DFT results

HfTeH2 in R3m; HSE06 hybrid DFT (remark: without LO-TO splitting); top zone-centre optical mode: 1299 1/cm
Hg3ZnS2Te2 in Pmm2, -1.2% biaxial strain in the (001) plane; DFT (PBEsol) (remark: without LO-TO splitting); top zone-centre optical mode: 258 1/cm
luzonite Cu3AsS4, +3% [100] uniaxial strain, lateral dimensions fixed; MACE-MPA-0 (machine-learned potential) (remark: without LO-TO splitting); top zone-centre optical mode: 275 1/cm
Bi2O2Te in I4/mmm; MACE-MPA-0 (machine-learned potential) (remark: without LO-TO splitting); top zone-centre optical mode: 398 1/cm
K2CuAuO4 in Amm2; MACE-MPA-0+D3(BJ) (machine-learned potential) (remark: without LO-TO splitting); top zone-centre optical mode: 614 1/cm
Si2SnGe in Cc, +1% uniaxial strain along [001]; HSEsol (remark: without LO-TO splitting); top zone-centre optical mode: 493 1/cm
ZrRh2Li in P4/mmm; HSE06 hybrid DFT (remark: without LO-TO splitting); top zone-centre optical mode: 450 1/cm
CsGeSbI6 in P312, at 4 GPa; PBE0 (remark: without LO-TO splitting); top zone-centre optical mode: 181 1/cm
Al2In2PAsSb2 in Fmm2, +2% uniaxial strain along [100]; HSEsol (remark: without LO-TO splitting); top zone-centre optical mode: 362 1/cm
pyrite-type PtN2, +0.75% strain applied along the [001] axis; DFT (PBEsol) (remark: without LO-TO splitting); top zone-centre optical mode: 909 1/cm; vs expt.: unstrained PtN2 (Pa-3): highest zone-centre phonon 892 cm⁻¹ (Raman)
KIrSe2 in R3m; DFT (PBEsol) (remark: without LO-TO splitting); top zone-centre optical mode: 221 1/cm
LaTaO4 in I4_1/amd, in the unit cell of LaVO4; DFT (PBEsol) (remark: without LO-TO splitting); top zone-centre optical mode: 950 1/cm; vs expt.: unstrained LaTaO4 (P21/c): highest zone-centre phonon 832 cm⁻¹ (polycrystal, 97.5% dense, infrared reflectivity fit)
rocksalt InAs, (001) biaxial strain, ε = -1%; HISS (remark: without LO-TO splitting); top zone-centre optical mode: 125 1/cm; vs expt.: unstrained InAs (F-43m): highest zone-centre phonon 214.8 cm⁻¹
Ge2Si3C3 in P3m1, [11-20]–[1-100] shear strain: +1.5%; HSE06 hybrid DFT (remark: without LO-TO splitting); top zone-centre optical mode: 829 1/cm
Zr3CN2 in Cm; PET-OMAD-S (machine-learned potential) (remark: without LO-TO splitting); top zone-centre optical mode: 562 1/cm
InPbO3 in P-31m; r2SCAN meta-GGA (remark: without LO-TO splitting); top zone-centre optical mode: 630 1/cm